Calculations on cubic Zr₄AlN₃ [Pm-3m] with MACE-MPA-0 (machine-learned potential) yield a volume of 14.4 Å³/atom. With DFT (r2SCAN), we obtain for rhombohedral Cd₂YBiO₆ [R3] a volume of 13.9 Å³/atom. Calculations on tetragonal LaPd₅Sn₂ [I4/mmm] with DFT (PBEsol) yield a volume of 18.0 Å³/atom. In the lab, unstrained Bi2GeO5 (Cmc21) shows a volume of 14.46 Å³/atom (diffraction). With r²SCAN+rVV10, we obtain for Bi2GeO5 [Cmc21] (+3% biaxial strain in the (001) plane) a volume of 15.0 Å³/atom. Calculations on rhombohedral Cd₅SSeTe₃ [R3m] with BEEF-vdW yield a volume of 33.8 Å³/atom. As measured, Sc (P63/mmc) has a volume of 25.00 Å³/atom (diffraction). With DFT (PBEsol), we obtain for alpha-scandium a volume of 23.6 Å³/atom. With r²SCAN+rVV10, we obtain for cubic Ni₃In [Pm-3m] (uniaxially strained by +2% along [110]) a volume of 12.6 Å³/atom. With DFT (r2SCAN), we obtain for cubic LiZrPdAl [F-43m] a volume of 15.9 Å³/atom. Calculations on tetragonal Ga₂SiS [I-42d] with hybrid DFT (HSE06) yield a volume of 21.7 Å³/atom. Calculations on tetragonal TiSi₄C₅ [I-4] with PET-OMAD-S (machine-learned potential) yield a volume of 10.9 Å³/atom. Calculations on monoclinic Fr₂Ga₂As₂O [C2/m] with hybrid DFT (HSE06) yield a volume of 27.9 Å³/atom. With r²SCAN+D4, we obtain for tetragonal LiSr₂AgO₄ [P4/mmm] a volume of 13.7 Å³/atom. With DFT (PBEsol), we obtain for Nb2MoZn [P4/mmm] (-0.75% uniaxial strain along [110]) a volume of 16.0 Å³/atom. With PET-OMat-S (machine-learned potential), we obtain for In4BAs5 [R3m] a volume of 26.5 Å³/atom. Calculations on trigonal LiPd₂Cu₉ [P-3m1] with hybrid DFT (HSE06) yield a volume of 12.7 Å³/atom. With DFT (r2SCAN), we obtain for tetragonal Ba₂InO₃F [P4/nmm] ((001)-plane biaxial strain: +1%) a volume of 17.5 Å³/atom. Calculations on MgCdSSe [P3m1] (at 8 GPa) with TPSSh yield a volume of 23.1 Å³/atom. With DFT (r2SCAN), we obtain for tetragonal CsRbCaF₄ [I4mm] a volume of 20.5 Å³/atom. Calculations on tetragonal PtAuAl₄ [P4/mmm] with rMS-RPBEl yield a volume of 17.9 Å³/atom. Calculations on NaLi2YP2 [P-3m1] with SCAN yield a volume of 17.5 Å³/atom. Calculations on tetragonal tungsten digermanide [I4/mmm] with PET-OMAD-S (machine-learned potential) yield a volume of 14.9 Å³/atom. With r²SCAN+SOC, we obtain for orthorhombic LaAuS₂ [Pmma] a volume of 25.4 Å³/atom. With r²SCAN+D3(BJ), we obtain for Au2Ga2Se3Te [R3m] a volume of 26.7 Å³/atom. With hybrid DFT (HSE06), we obtain for trigonal InGa₃P₃Sb [P3m1] ((11-20)-plane biaxial strain: -1.6%) a volume of 23.2 Å³/atom. With hybrid DFT (HSE06), we obtain for monoclinic Nb₂TiMo [C2/m] a volume of 16.8 Å³/atom. With r²SCAN-L, we obtain for hexagonal NbCuSn [P6₃/mmc] a volume of 17.1 Å³/atom. With MACE-MPA-0 (machine-learned potential), we obtain for orthorhombic Nb₅Cr [Cmmm] a volume of 17.1 Å³/atom. As measured, ScSe (Fm-3m) has a volume of 20.09 Å³/atom (diffraction). With DFT (PBEsol), we obtain for hexagonal scandium monoselenide [P-6m2] a volume of 19.9 Å³/atom. With hybrid DFT (HSE06), we obtain for half-Heusler ZrRuSb a volume of 20.7 Å³/atom. With PET-MAD-S 1.6 (machine-learned potential), we obtain for orthorhombic LaLuSe₂F₂ [Amm2] a volume of 23.7 Å³/atom. As measured, Ta2Ni (I4/mcm) has a volume of 15.55 Å³/atom (diffraction). Calculations on Ta2Ni [Fmmm] with vdW-DF3-opt1 yield a volume of 15.2 Å³/atom. Calculations on tetragonal Cs₂Mg₂SbBi [P4mm] with DFT (r2SCAN) yield a volume of 37.7 Å³/atom.